First-principles data

Task: estimate the EAM (force field) result for TaAl5 [R-3c, no. 167] (remark: doubtful: it relaxed to a cell whose proportions differ from the given one's by over 8%).
Answer: mean atomic volume 17 Å³ per atom

Q: What does rigid-ion Morse (force field) give for Sr2TiSnO6 [I4/m, no. 87] (at 6 gigapascals)?
A: The mean atomic volume is 12 Å³ per atom.

Task: estimate the rev-vdW-DF2 result for ordered In0.25Ga0.75S [P3m1, no. 156].
Answer: mean atomic volume 23 Å³ per atom

Task: estimate the MACE-MPA-0 (machine-learned potential) result for SnSO4 [Pnma].
Answer: mean atomic volume 16 Å³ per atom
In experiments on it, the volume is 13.87 Å³/atom (diffraction).

Q: What does DFT-PBE give for ordered Sc0.25Al0.75N [Pm-3m, no. 221] (at 4 gigapascals)?
A: The mean atomic volume is 9 Å³ per atom.

Q: What does DFT-PBEsol give for tungsten dinitride [Fd-3m, no. 227] (+1.5% axial strain in the [001] direction)?
A: The mean atomic volume is 26 Å³ per atom.
In the lab, unstrained WN2 (R-3m) shows a volume of 13.18 Å³/atom (diffraction).

Q: What does DFT-PBEsol give for alpha-titanium [P63/mmc, no. 194] ((0001) biaxial strain, ε = +2.4%)?
A: The mean atomic volume is 17 Å³ per atom.
When unstrained Ti (P63/mmc) is measured, the volume is 17.64 Å³/atom (diffraction).

Q: What does DFT-PBEsol give for Mo4FeS8 [F-43m]?
A: The mean atomic volume is 17 Å³ per atom.